DFT results

- YSc2N3 (I4/mmm, tetragonal), +2.4% biaxial strain in the (001) plane, other dimensions held: BLYP theoretical smallest direct gap 0.534 eV
- K2CaC2O6 (R-3m), -1% biaxial strain in the (0001) plane: PBE (remark: without LO-TO splitting) highest zone-center phonon 1392 cm-1 [experiment: unstrained K2CaC2O6 (R-3m): highest zone-centre phonon 1401 cm⁻¹ (Raman spectroscopy)]
- MnFe2Ni9 (P-3m1, trigonal): revTPSS magnetic moment 1.2 μB/atom
- MoMnP2 (P-3m1, trigonal): PET-OMat-S (machine-learned potential) (remark: without LO-TO splitting) highest zone-center phonon 444 cm-1